DFT results

revPBE predicts that Cs6CoZnCl10 (I-42m) (-2.4% uniaxial strain along [110], other dimensions held) has a total magnetic moment per atom of 0.17 μB per atom.
DFT-PBEsol gives CsCl-type CoSi (Pm-3m) a total magnetic moment per atom of 0.21 μB per atom.
DFT-PBE gives InCuAuCo (F-43m) a total magnetic moment per atom of 0.16 μB per atom.
Measurements on CoPt (P4/mmm) find a net moment of 1.2 μB/atom. LAK gives CoPt (Pm-3m) a total magnetic moment per atom of 1.27 μB per atom.
DFT-PBEsol gives VO2 (I4/m) (at 15 GPa) a total magnetic moment per atom of 0.33 μB per atom.
DFT (LDA) gives Mn2Co3Fe5 (P4/mmm) a total magnetic moment per atom of 1.85 μB per atom.
DFT-PBE gives VRbCl3 (P63/mmc) (+2.25% biaxial strain in the (0001) plane) a total magnetic moment per atom of 0.60 μB per atom.
SCAN gives ReWS2Se2 (P-6m2) (at 4 GPa) a total magnetic moment per atom of 0.11 μB per atom.
DFT (LDA) gives V2Hf3 (P3m1) a total magnetic moment per atom of 0.11 μB per atom.
PBE+U predicts that VTi2HfO8 (P2) has a total magnetic moment per atom of 0.08 μB per atom.
DFT (LDA) gives Co3Rh (P21/m) a total magnetic moment per atom of 1.17 μB per atom.
DFT-PBEsol predicts that Ni5Sr (P6/mmm) (on the lattice of LaNi5) has a total magnetic moment per atom of 0.36 μB per atom.